Fe3PtNi4 intermetallic (space group R-3m, No. 166) by GGA-PBE (remark: doubtful: it includes the strain energy of another functional's geometry) => heat of formation -0.04 eV per atom
silver gallium telluride AgGaTe2 (space group I-42d, No. 122) by HSE06@PBE => theoretical lowest direct bandgap 1.079 eV; vs measured: band gap = 1.31 eV (chalcopyrite, 300 K, direct)
zinc-blende ZnS, (001) plane strained biaxially by +1.6% by GGA-PBE => mean atomic volume 20.6 A^3/atom; vs measured: unstrained ZnS (F-43m): volume = 19.84 Å³/atom (diffraction)
Mg2 O7 Sb2 (space group C2/m, No. 12) by SevenNet-0 (machine-learned potential) (remark: without LO-TO splitting) => highest phonon wavenumber at q = 0 (without LO–TO splitting) 880 cm⁻¹
CdZnS2 (space group P3m1), +1% biaxial strain in the (0001) plane by GGA-PBEsol (remark: without LO-TO splitting) => highest phonon wavenumber at q = 0 (without LO–TO splitting) 322 cm⁻¹
strontium zirconium tin oxide Sr2ZrSnO6 (space group I4/m, No. 87) by LDA (VWN) (remark: doubtful) => harmonic mean of the directional hole effective masses 2.546 m_0
MoSi2-type Au2Al, at 12 GPa by WC => electronic density of states near the Fermi level (within about 0.2 eV) 0.227 states/eV per atom, mean magnitude of the group velocity on the Fermi surface 11.65 10⁵ m/s
Ti3MoAl8 intermetallic (space group Amm2, No. 38) by EAM (force field) => lowest optical-branch frequency at the BZ center (negative for an imaginary mode) 89.17 cm⁻¹
MoAg6 intermetallic (space group Fm-3m, No. 225) by WC => theoretical band gap 0.00 eV
HfAg5Sn2 intermetallic (space group Pmm2, No. 25), (100) plane strained biaxially by +2% by r²SCAN => first-shell Hf bond distance (max.) 3.375 angstrom, out-of-plane strain ε⊥ for the (100) orientation -1.821 %
FePdNi intermetallic (space group Imm2, No. 44), -3% [010] uniaxial strain, lateral dimensions fixed by DFT-LDA => theoretical band gap 0.00 eV
Bi1 In2 Sb1 (space group P4mm, No. 99) by DFT-LDA => mean atomic volume 28.3 A^3/atom
C5 N8 Si1 (space group I-4, No. 82) by GGA-PBEsol => ρ_calc 3.732 g/cm^3, mean nearest-neighbor separation 1.466 angstrom, cell length a 5.624 angstrom, c-axis lattice parameter 5.634 angstrom, average C-site bond length (4 nearest neighbors) 1.494 angstrom
orthorhombic SiS2 (space group Ibam, No. 72) by PET-OMat-S+D3(BJ) (machine-learned potential) => heat of formation -0.75 eV per atom; vs measured: formation enthalpy = -250 kJ/mol (298 K, thermochemical tables)
Al1 B2 Ga1 N4 (space group Cm, No. 8), under uniaxial strain of +3% in the [001] direction by MACE-MPA-0 (machine-learned potential) => mean atomic volume 8.5 A^3/atom
tungsten molybdenum rhenium selenide W2MoReSe8 (space group Pm, No. 6), under uniaxial strain of -2.4% in the [100] direction by PBE+D3(BJ) => cell length a 5.772 angstrom, cell length b 3.274 angstrom, c-axis lattice parameter 12.78 angstrom, ρ_calc 8.850 g/cm^3, mean nearest-neighbor separation 2.529 angstrom, d_min(Mo–first shell) 2.486 angstrom
Ce2FeAlO6 (space group P4/mmm) by GGA-PBE => electronic density of states near the Fermi level (within about 0.2 eV) 1.669 states/eV per atom, spin polarization around the Fermi energy 68.98 %, max. atomic spin moment ms 1.818 μ_B
Na (space group Im-3m, No. 229) by WC => electronic density of states near the Fermi level (within about 0.2 eV) 0.466 states/eV per atom, mean magnitude of the group velocity on the Fermi surface 10.61 10⁵ m/s, direction-averaged Drude plasma frequency 5.946 eV, orientation-averaged ρλ product 14.25 10⁻¹⁶ Ω m²; vs measured: plasma energy = 5.7 eV (by fitting optical data)
cobalt platinum silicide Co3PtSi4 (space group R3, No. 146) by GFN1-xTB (tight binding) => mean atomic volume 12.6 A^3/atom
tantalum niobium carbide TaNbC2 (space group P-6, No. 174), (0001) plane strained biaxially by -0.8% by GGA-PBEsol => mean atomic volume 11.8 A^3/atom
lead aluminum tantalum oxide Pb2AlTaO6 (space group P4/mmm, No. 123) by GGA-PBEsol (remark: doubtful) => electron effective mass 0.43 m_0
Pb3MgNb2O9 (space group P-3m1) by GGA-PBE => mean atomic volume 13.5 A^3/atom
B1 O4 V1 (space group Cmmm, No. 65) by DFT-LDA => heat of formation -2.25 eV per atom
C1 Ge5 Hf1 Si5 (space group Cm, No. 8) by LAK (remark: doubtful: it includes the strain energy of another functional's geometry) => heat of formation 0.10 eV per atom
tantalum oxide Ta2O5 (space group Pmmn, No. 59), -2.25% [010] uniaxial strain, lateral dimensions fixed by HSE06@PBE => theoretical band gap 4.23 eV; vs measured: unstrained Ta2O5 (phase not stated): band gap = 4.2 eV (300 K)
bismuth chloride BiCl3, two-dimensional structure, strained -2.4% along both in-plane axes by PET-OMat-S (machine-learned potential) => energy difference ΔE with respect to the unstrained lattice 3.754 meV/atom, average in-plane stress (tensile positive) -0.469 N/m
Ag1 Cl6 Cs1 K1 Sb1 (space group P4/nmm, No. 129) by GGA-PBEsol => ρ_calc 3.513 g/cm^3, mean nearest-neighbor separation 2.820 angstrom, cell length a 7.436 angstrom, c-axis lattice parameter 10.50 angstrom, average Sb-site bond length (6 nearest neighbors) 2.631 angstrom
CoAuSn8 intermetallic (space group C222, No. 21) by r²SCAN (remark: doubtful: it includes the strain energy of another functional's geometry) => heat of formation 0.05 eV per atom
O4 Si1 Sn1 (space group Cmmm, No. 65), +1% [100] uniaxial strain, lateral dimensions fixed by r²SCAN => energy difference ΔE with respect to the unstrained lattice 1.458 meV/atom, uniaxial tensile stress (negative in compression) 5.372 GPa
hcp Au (space group P63/mmc) by GGA-PBE => mean atomic volume 18.2 A^3/atom; vs measured: volume = 17.77 Å³/atom (diffraction)
SrBi2Ni2O7 (space group C2) by r²SCAN => max. atomic spin moment ms 1.860 μ_B
As1 I1 Mg2 (space group P3m1, No. 156), -2.25% biaxial (10-10) strain at constant perpendicular cell length by GGA-PBEsol => theoretical band gap 1.59 eV